## AgZn2GaS4 (space group Pmn21)
PET-OMAD-S (machine-learned potential) results
lowest ω_opt(Γ) (< 0 if imaginary): 45.21 cm^-1

## Na5SbF2 (space group P4/mmm), at 12 GPa
LDA results
near-Fermi-level density of states (DOS, window half-width ≈ 0.2 eV): 0.248 states/eV per atom

## Zn5Cd2MgTe8 (space group P3m1, No. 156)
GGA-PBEsol results
theoretical band-gap energy: 0.78 eV

## Ca2Sb (space group I4/mmm, No. 139), same cell size and shape as La2Sb
PET-OMAD-S (machine-learned potential) results
K0: 28 GPa

## rock-salt zirconium nitride
GGA-PBE results
formation enthalpy: -1.84 eV per atom
expt.: formation enthalpy = -365.3 kJ/mol, or -1.8928 eV/atom (298.15 K)

## Zn7HgTe8 (space group Pm, No. 6), ε_biax = +3% in the (010) plane, all other strains zero
r²SCAN results
effective mass of electrons: 0.08 m_e

## roquesite (copper indium sulfide), uniaxially strained by +1.5% along [110]
GGA-PBEsol results
average transverse strain: -0.503 %

## WC-type tantalum nitride
PET-OMAD-S (machine-learned potential) results
K0: 315 GPa
expt.: bulk modulus = 351 GPa (powder, in situ high-pressure X-ray diffraction)

## ZrSiO4 (zirconium silicate) (space group Pmmm, No. 47)
GGA-PBE results
calculated density: 4.689 g/cm³
average nearest-neighbor distance ⟨dNN⟩: 1.912 Å
unit-cell edge length a: 2.992 Å
cell length b: 6.519 Å
cell length c: 6.658 Å
average distance from the Zr site to its 6 nearest neighbors: 2.050 Å
expt.: ZrSiO4 (zircon, I41/amd): density = 4.6 g/cm³ (natural zircon sand grains)

## NaO (sodium peroxide) (space group P6_3/mmc, No. 194)
GGA-PBE results
V/N: 16.8 Å³ per atom
expt.: NaO (P-62m): volume = 12.48 Å³/atom (diffraction)

## AlFe2Mn (space group I4/mmm, No. 139), P = 6 GPa
r²SCAN results
magnetic moment: 0.00 Bohr magnetons per atom
expt.: AlFe2Mn (Fm-3m) at ambient pressure: saturation moment per atom = 0.395 μB (magnetization)

## Ni3PtGe4 (space group Pm, No. 6), (100) biaxial strain, ε = +2.25%
MACE-MPA-0 (machine-learned potential) results
ΔE vs. the undeformed cell: 4.351 meV/atom
direction-averaged in-plane stress σip (positive for tension): 2.067 GPa

## Ga2AlSb3 (space group P3m1)
HSE results
theoretical band-gap energy: 0.62 eV

## Mo3TaS7Te (space group Cm, No. 8), (100) biaxial strain, ε = -0.5%
r2SCAN+rVV10 results
near-Fermi-level density of states (DOS, window half-width ≈ 0.4 eV): 0.238 states/eV per atom

## PbZnSeTe (space group R3m)
MACE-MPA-0 (machine-learned potential) results
remark: without LO-TO splitting
highest optical phonon frequency at Γ: 180 cm^-1

## 8H-zinc sulfide
GGA-PBE results
effective mass of electrons: 0.18 m_e
expt.: ZnS (hexagonal (C6v)): electron mass = 0.28 m_e (single crystal)

## TiVSi4 (space group Amm2)
SevenNet-0 (machine-learned potential) results
lowest ω_opt(Γ) (< 0 if imaginary): 122.1 cm^-1

## SnGe (space group F-43m)
GGA-PBE results
K0: 46 GPa

## CdPbSTe (space group R3m, No. 160)
GGA-PBE results
C13: 30.67 GPa
C33: 46.36 GPa
C44: 15.12 GPa

## Ta2ZrCdO8 (space group Cm, No. 8)
TPSS results
theoretical Eg^dir: 3.545 eV

## MgZnO2 (space group P-4m2)
rigid-ion Morse (force field) results
lowest ω_opt(Γ) (< 0 if imaginary): 125.5 cm^-1

## SnCdNa2Se4 (space group C2/m, No. 12)
HSE results
theoretical band-gap energy: 0.86 eV

## MnBr2 (space group C2/m), +1.6% biaxial strain in the (001) plane
HSEsol results
largest local spin magnetic moment μ_spin: 4.554 Bohr magnetons
expt.: unstrained MnBr2 (trigonal, P-3m1): ordered moment = 5 μB (for Mn, 1.35 K)

## Al3YLa2O9 (space group P-3m1, No. 164)
AM05 results
average electronic part of the relative permittivity: 4.778
directionally averaged long-wavelength refractive index: 2.186
birefringence (ne − no): -0.003